Formula	Symmetry	System	Method	Remark	Result	experiment
hexagonal close-packed Ru	-	-1.2% biaxial strain parallel to (11$\bar{2}$0)	r2SCAN meta-GGA	-	lowest optical phonon at the zone centre (negative if imaginary) 208.4 cm⁻¹	-
Ga$_3$AlN$_4$	P3m1	-	PET-OMAD-S (machine-learned potential)	-	volume 11.2 Å³/atom	-
Ge$_2$N$_2$O	Cmc2$_1$	under uniaxial strain of -0.5% in the [001] direction	r2SCAN meta-GGA	-	hole mass (harmonic mean over directions) 1.445 m_e; energy relative to the unstrained cell 0.240 meV/atom; uniaxial stress, positive in tension -1.249 GPa	-
RuWO$_5$	I4mm	[100]–[001] shear strain: +1.5%	DFT (PBEsol)	-	net moment 0.13 μB/atom	-
NbP	P$\bar{6}$m2	in the WP lattice	PET-OMAD-S (machine-learned potential)	-	shear modulus (Hill average) 121.7 GPa; Young's modulus (Hill average) 316.1 GPa; elastic constant C11 318.7 GPa; elastic constant C12 178.6 GPa; elastic constant C13 243.1 GPa; elastic constant C33 507.5 GPa	-
Mo$_2$SbTe$_3$	P3m1	-	PET-OMat-S (machine-learned potential)	doubtful: it includes the strain energy of another functional's geometry	energy of formation 0.23 eV/atom	-
WMoSe4	-	sheet, +1.6% uniaxial strain along a shortest lattice vector	DFT (PBEsol)	-	lowest optical phonon at the zone centre (negative if imaginary) 102.5 cm⁻¹	-
B4 MgO	-	in the ZnO lattice	CHGNet 0.3.0 (machine-learned potential)	-	shear modulus (Hill average) 32.55 GPa; Young's modulus (Hill average) 87.00 GPa; elastic constant C11 143.0 GPa; elastic constant C12 81.52 GPa; elastic constant C13 62.51 GPa; elastic constant C33 111.9 GPa	unstrained MgO (periclase, Fm-3m): shear modulus 130 GPa (298 K); unstrained MgO (phase not stated): Young's modulus 310 GPa (single crystal, 298 K, whisker, along whisker axis)
BeZn$_3$S$_4$	P3m1	-1% biaxial strain parallel to (11$\bar{2}$0)	PBEsol+D3	-	hole mass (harmonic mean over directions) 0.514 m_e	-
Ga5SbP4As2	Cm	-	DFT (PBE)	doubtful: it includes the strain energy of another functional's geometry	energy of formation -0.19 eV/atom	-
HfTiO$_4$	Pnc2	-2.4% biaxial strain parallel to (001)	DFT (PBE)	-	energy relative to the unstrained cell 14.26 meV/atom; mean in-plane stress, positive in tension -7.936 GPa	-
LaIr$_3$Si$_2$	P6/mmm	-	PET-MAD-S 1.6 (machine-learned potential)	-	energy of formation -1.02 eV/atom	-
ScAl$_2$B$_3$N$_6$	Amm2	-	DFT-LDA	doubtful	hole mass (harmonic mean over directions) 0.928 m_e	-
MoSSe	P6$_3$mc	-	optB88-vdW	-	theoretical smallest direct gap 1.482 eV	-
MoCoSi	P$\bar{6}$2m	+1.5% strain along the [11$\bar{2}$0] axis, no transverse cell relaxation	WC	-	density of states within about 0.2 eV of the Fermi level 1.116 states/eV per atom	-
W2Mg3	Fmmm	-	SCAN	-	density of states within about 0.2 eV of the Fermi level 0.458 states/eV per atom	-
Na$_3$CuBr$_4$	P$\bar{4}$3m	-	r2SCAN meta-GGA	without LO-TO splitting	top optical phonon 185 cm-1	-
Sc$_2$RuFeO$_6$	R3	-	HSE06 hybrid DFT	doubtful	theoretical band gap 0.00 eV	-
ZrNiSi2	Pmn21	+1% biaxial strain in the (001) plane	DFT-LDA	-	density of states within about 0.2 eV of the Fermi level 0.277 states/eV per atom	-
Fe$_4$Co$_2$PtNi	Amm2	-	LAK	-	theoretical band gap 0.00 eV	-
zinc-blende MgSe	F$\bar{4}$3m	-	r2SCAN+D3(BJ)	-	energy of formation -1.46 eV/atom	MgSe (rocksalt, Fm-3m): formation enthalpy -272.3 kJ/mol (298 K)
Ti$_2$CoCu	P4/mmm	[100]–[001] shear strain: +4.5%	DFT (PBEsol)	doubtful	largest spin moment on one atom 0.433 μB	-
2H-SiC	P6$_3$mc	-0.8% biaxial strain parallel to (10$\bar{1}$0)	DFT (PBE)	-	mean electron mass 0.36 m_e	unstrained SiC (alpha, wurtzite, P63mc): electron mass 0.6 m_e (300 K)
hexagonal close-packed Pt	-	+3% biaxial strain parallel to (0001)	DFT (PBE)	-	volume 16.1 Å³/atom	unstrained Pt (Fm-3m): volume 15.09 Å³/atom (diffraction)